DFT results

Crystal & Space group & System & Theory & Remark & ω$_{max}$(Γ) [cm-1] & measured \\
\hline
L10 CoNi & - & - & CHGNet 0.3.0 (machine-learned potential) & without LO-TO splitting & 237 & - \\
CdLi$_{2}$S$_{4}$Si & I$\bar{4}$ & -3% strain along [001], no Poisson relaxation & PBE & without LO-TO splitting & 501 & - \\
N$_{2}$NbTa & P$\bar{6}$m2 & - & PBEsol & without LO-TO splitting & 618 & - \\
Cl$_{3}$K$_{2}$P$_{3}$Ta$_{2}$ & Amm2 & - & MACE-MPA-0 (machine-learned potential) & without LO-TO splitting & 314 & - \\
Al$_{2}$LaO$_{6}$Y & R32 & - & MACE-MPA-0+D3(BJ) (machine-learned potential) & without LO-TO splitting & 755 & - \\
Hg2SSe & P3m1 & +1% uniaxial strain along [0001] & r2SCAN & without LO-TO splitting & 238 & - \\
FeMnNi$_{6}$ & P4/mmm & - & PET-OMat-S (machine-learned potential) & without LO-TO splitting & 283 & - \\
PdSeS & Pca21 & +1.5% biaxial strain in the (001) plane, other dimensions held & rVV10 & without LO-TO splitting & 339 & - \\
SnMgO2 & - & sheet & PBEsol & without LO-TO splitting & 622 & - \\
Al$_{2}$GaIn$_{3}$Sb$_{6}$ & P$\bar{4}$m2 & - & PBEsol & without LO-TO splitting & 314 & - \\
Ir2GeSi2 & I4/mmm & - & MACE-MPA-0 (machine-learned potential) & without LO-TO splitting & 469 & - \\
Cl$_{12}$Cs$_{4}$GeHf & R$\bar{3}$m & - & PET-OMat-S (machine-learned potential) & without LO-TO splitting & 315 & - \\
Al4SbAs3 & Amm2 & - & PBEsol & without LO-TO splitting & 371 & - \\
Cu$_{2}$TaZr & P4mm & - & PET-OMat-S (machine-learned potential) & without LO-TO splitting & 212 & - \\
IrSiV & F$\bar{4}$3m & - & LDA & without LO-TO splitting & 325 & - \\
2H-MoTe$_{2}$ & - & +2% strain along [11$\bar{2}$0], no Poisson relaxation & rev-vdW-DF2 & without LO-TO splitting & 283 & unstrained MoTe2 (P63/mmc): highest zone-centre phonon 290 cm⁻¹ (micro-Raman) \\
InLi$_{2}$Pb & Fm$\bar{3}$m & - & PBEsol & without LO-TO splitting & 279 & - \\
MoSi$_{6}$W$_{2}$ & C2/m & ε$_{biax}$ = +1% in the (010) plane, all other strains zero & MACE-MPA-0 (machine-learned potential) & without LO-TO splitting & 384 & - \\
GeSi & Pmma & under +3.6% shear between [010] and [100] & Tersoff (force field) & without LO-TO splitting & 511 & Si0.5Ge0.5 (diamond-type random alloy, Fd-3m): highest zone-centre phonon 490 cm⁻¹ (film, 300 K, Raman scattering) \\
wurtzite MgTe & P63mc & +4.5% biaxial strain in the (10-10) plane, other dimensions held & PBEsol & without LO-TO splitting & 234 & - \\
GeN$_{2}$OSi & Cm & - & PET-OMat-S (machine-learned potential) & without LO-TO splitting & 968 & - \\
GaSb & P4/mmm & at a pressure of 1.5 GPa & PET-OMAD-S (machine-learned potential) & without LO-TO splitting & 125 & GaSb (F-43m): highest zone-centre phonon 226 cm⁻¹ (by Raman scattering, on a bulk sample) \\
O$_{3}$TiZn & Pm$\bar{3}$m & at a pressure of 8 GPa & BLYP & without LO-TO splitting & 659 & - \\
Fe3CoNi2 & P3m1 & - & PET-OMat-S (machine-learned potential) & without LO-TO splitting & 287 & - \\
AuIn$_{3}$Ni$_{2}$ & Cmmm & - & PBE & without LO-TO splitting & 211 & - \\
HfTiO4 & P-421m & - & PBE & without LO-TO splitting & 777 & - \\
AlGaNSb & Pmc2$_{1}$ & - & MACE-MPA-0 (machine-learned potential) & doubtful: it relaxed to a cell whose proportions differ from the given one's by over 8%; without LO-TO splitting & 592 & - \\
Hf2S & P63/mmc & - & PET-MAD-S 1.6 (machine-learned potential) & without LO-TO splitting & 312 & - \\
Ir7GeSi & P3m1 & - & MACE-MPA-0 (machine-learned potential) & without LO-TO splitting & 457 & - \\
Ga$_{3}$In$_{5}$Te$_{8}$ & C2 & - & PET-OMAD-S (machine-learned potential) & without LO-TO splitting & 203 & - \\
S$_{3}$SeSn$_{2}$ & Cm & -1.5% (100) biaxial strain & PBE+D3(BJ) & without LO-TO splitting & 330 & - \\
InAlAsSb & P3m1 & +1.5% biaxial strain in the (10-10) plane & r2SCAN+D4 & without LO-TO splitting & 338 & - \\